First-principles data

Task: estimate the PET-OMat-S (machine-learned potential) result for monoclinic ReMn$_2$Cu$_3$Al$_6$ (space group C2/m).
Answer: polycrystalline shear modulus in the Voigt-Reuss-Hill approximation 55.30 GPa and isotropic Young's modulus in the Voigt–Reuss–Hill (VRH) scheme 145.8 GPa

Q: What does GGA-PBEsol give for cubic lead zirconium oxide (PbZrO$_3$) (space group Pm-3m) (at the lattice parameters of PbTiO$_3$)?
A: The polycrystalline shear modulus in the Voigt-Reuss-Hill approximation is 115.9 GPa, the isotropic Young's modulus in the Voigt–Reuss–Hill (VRH) scheme is 309.8 GPa, the C11 is 609.5 GPa, the C12 is 169.9 GPa and the C44 is 73.23 GPa.

Q: What does GGA-PBEsol give for trigonal InGa$_2$Sb$_3$ (space group P3m1) (remark: doubtful)?
A: The polycrystalline shear modulus in the Voigt-Reuss-Hill approximation is 22.98 GPa, the isotropic Young's modulus in the Voigt–Reuss–Hill (VRH) scheme is 59.39 GPa, the C11 is 78.06 GPa, the C12 is 36.12 GPa, the C13 is 26.62 GPa and the C33 is 94.19 GPa.

Q: What does GGA-PBEsol give for trigonal Ga$_3$NAs$_2$ (space group P3m1)?
A: The polycrystalline shear modulus in the Voigt-Reuss-Hill approximation is 38.98 GPa, the isotropic Young's modulus in the Voigt–Reuss–Hill (VRH) scheme is 101.1 GPa, the C11 is 128.9 GPa, the C12 is 62.34 GPa, the C13 is 46.83 GPa and the C33 is 180.8 GPa.

Q: What does MACE-MPA-0+D3(BJ) (machine-learned potential) give for HfSSe (space group P3m1)?
A: The polycrystalline shear modulus in the Voigt-Reuss-Hill approximation is 25.04 GPa, the isotropic Young's modulus in the Voigt–Reuss–Hill (VRH) scheme is 60.95 GPa, the C11 is 132.4 GPa, the C12 is 22.54 GPa, the C13 is 7.53 GPa and the C33 is 39.82 GPa.

Task: estimate the GGA-PBE result for hexagonal indium(III) nitride (at a pressure of 3 GPa).
Answer: polycrystalline shear modulus in the Voigt-Reuss-Hill approximation 52.23 GPa, isotropic Young's modulus in the Voigt–Reuss–Hill (VRH) scheme 138.8 GPa, C11 212.3 GPa, C12 108.3 GPa, C13 90.01 GPa and C33 219.7 GPa
Experiment gives InN (P63mc) a C11 of 225 GPa (film, grazing-incidence inelastic x-ray scattering), a C13 of 108 GPa (film, grazing-incidence inelastic x-ray scattering) and a C33 of 265 GPa (film, grazing-incidence inelastic x-ray scattering). Experiment gives InN (wurtzite, P63mc) at ambient pressure a C12 of 104 GPa (300 K).

Task: estimate the PET-OMat-S (machine-learned potential) result for cubic TiMoCu$_4$ (space group F-43m).
Answer: polycrystalline shear modulus in the Voigt-Reuss-Hill approximation 54.98 GPa, isotropic Young's modulus in the Voigt–Reuss–Hill (VRH) scheme 147.3 GPa, C11 240.0 GPa, C12 109.6 GPa, C44 49.05 GPa and Poisson's ratio (Hill) 0.340

Q: What does MEAM (force field) give for cubic elemental iron (Fe) (space group Fm-3m)?
A: The polycrystalline shear modulus in the Voigt-Reuss-Hill approximation is 42.90 GPa, the isotropic Young's modulus in the Voigt–Reuss–Hill (VRH) scheme is 118.8 GPa, the C11 is 193.4 GPa, the C12 is 162.0 GPa, the C44 is 81.81 GPa and the Poisson's ratio (Hill) is 0.385.
In experiments on Fe (Im-3m), the shear modulus is 81.4 GPa (polycrystal, 293 K, soft), the Young's modulus is 207 GPa (annealed) and the Poisson's ratio is 0.291 (treated as isotropic solid).